Simulation summary

Calculations on HfO2 (P42/nmc) (+3% uniaxial strain along [100], other dimensions held) with HSE06@PBE yield a calculated bandgap of 6.30 eV. Measurements on HfO2 (phase not stated) find a band gap of 6.0 eV (gate dielectric).
With PBE+D3(BJ), we obtain for wurtzite InN (P63mc) an atomic volume of 16.2 Å³ per atom. In experiments on InN (P63mc), the volume is 15.39 Å³/atom (diffraction).
With rigid-ion Morse (force field), we obtain for alpha-quartz SiO2 (+1.2% biaxial strain in the (10-10) plane) an atomic volume of 12.9 Å³ per atom. In experiments on unstrained SiO2 (P3221), the volume is 12.56 Å³/atom (diffraction).
Calculations on HfSiO4 (Fmmm) with PBEsol yield a me* of 0.80 m0.
With PET-OMAD-S (machine-learned potential), we obtain for PbCd4Se5 (lead cadmium selenide) (Imm2) (+0.75% biaxial strain in the (010) plane) an E(ε) − E(0) of 0.426 meV per atom and a mean biaxial stress (tension positive) of 0.329 GPa.
Calculations on a sheet of PtS2 (+1% biaxial strain in its plane) with PBEsol yield a directional harmonic mean hole mass ⟨1/mh*⟩⁻¹ of 0.747 m0, an E(ε) − E(0) of 2.180 meV per atom and a mean in-plane stress (σxx + σyy)/2 (negative in compression) of 1.101 N/m.
With PBEsol, we obtain for La2MoN2O2 (P-6m2) (at 3 GPa) a ΔV/V of -1.765 %.
With PBE, we obtain for ordered In1.5Al0.5O3 (R3) (+1.2% biaxial strain in the (10-10) plane) a unit-cell parameter c of 14.43 angstrom, a density ρ of 6.393 g/cm^3, an avg. NN distance rNN of 2.023 angstrom, a smallest first-neighbour distance of oxygen of 1.933 angstrom, a longest O–neighbour distance in the first coordination sphere of 2.346 angstrom and an out-of-plane strain normal to (10-10) of -0.954 %.
Calculations on ordered Hg0.5Zn0.5S (P3m1) with revPBE yield a formation energy from the elements of -0.46 eV per atom.
With BLYP+D3(BJ), we obtain for GaAlO3 (gallium aluminum oxide) (Cm) a directional harmonic mean hole mass ⟨1/mh*⟩⁻¹ of 3.464 m0.
With PBE, we obtain for ScNbO4 (scandium niobium oxide) (Cmmm) an a-axis length of 6.701 angstrom, a unit cell dimension b of 6.919 angstrom, a unit-cell parameter c of 3.134 angstrom, a density ρ of 4.613 g/cm^3, an avg. NN distance rNN of 2.008 angstrom and a smallest first-neighbour distance of niobium of 1.967 angstrom.
Calculations on ordered TiW0.5Mo0.5Si2 (Pmm2) (-3% biaxial strain in the (001) plane) with r2SCAN yield a N(E) within ~0.2 eV of EF of 0.429 states/eV per atom.
Calculations on Zr2Ti2NbN5 (zirconium titanium niobium nitride) (Immm) (+1.5% biaxial strain in the (100) plane) with vdW-DF-cx yield a calculated bandgap of 0.00 eV.
With PW91, we obtain for HfSiC2 (P6_3mc) an atomic volume of 13.4 Å³ per atom.
With CHGNet 0.3.0 (machine-learned potential), we obtain for HfVO4 (R-3m) an elastic modulus C11 of 300.0 GPa, an elastic modulus C12 of 213.9 GPa, an elastic modulus C13 of 221.0 GPa, an elastic modulus C33 of 335.5 GPa and an elastic modulus C44 of 120.4 GPa.
With rev-vdW-DF2, we obtain for a sheet of Pb2SeS a calculated smallest direct gap of 1.318 eV.
With TPSS, we obtain for AlBN2 (R3m) (-1% biaxial strain in the (0001) plane) (remark: doubtful) a directional harmonic mean hole mass ⟨1/mh*⟩⁻¹ of 0.685 m0.
With MACE-MPA-0 (machine-learned potential), we obtain for V4C (Pm-3m) a formation energy from the elements of -0.13 eV per atom.
Calculations on IrAgCd4Ga2 (R3m) with r2SCAN (remark: doubtful: it includes the strain energy of another functional's geometry) yield a formation energy from the elements of -0.01 eV per atom.
Calculations on ScIn2GaO6 (scandium indium gallium oxide) (R3) (+1.5% biaxial strain in the (0001) plane) with PBEsol yield an atomic volume of 11.9 Å³ per atom.
With PBE, we obtain for Li2VSbO6 (P4/m) an atomic volume of 10.6 Å³ per atom.
Calculations on ordered Na0.5Li0.5BO2 (I-4) (-2.4% uniaxial strain along [110]) with PBE yield a directional harmonic mean hole mass ⟨1/mh*⟩⁻¹ of 3.903 m0, an E(ε) − E(0) of 2.800 meV per atom and a uniaxial stress (tension positive) of -4.304 GPa.
With r2SCAN, we obtain for intermetallic Au3Ag2Sn (C2/m) (-1% biaxial strain in the (001) plane) a N(E) within ~0.2 eV of EF of 0.221 states/eV per atom, an E(ε) − E(0) of 2.187 meV per atom and a mean biaxial stress (tension positive) of -2.034 GPa.
Calculations on face-centered cubic Hf with r2SCAN yield an atomic volume of 22.3 Å³ per atom. In the lab, Hf (P63/mmc) shows a volume of 22.38 Å³/atom (diffraction).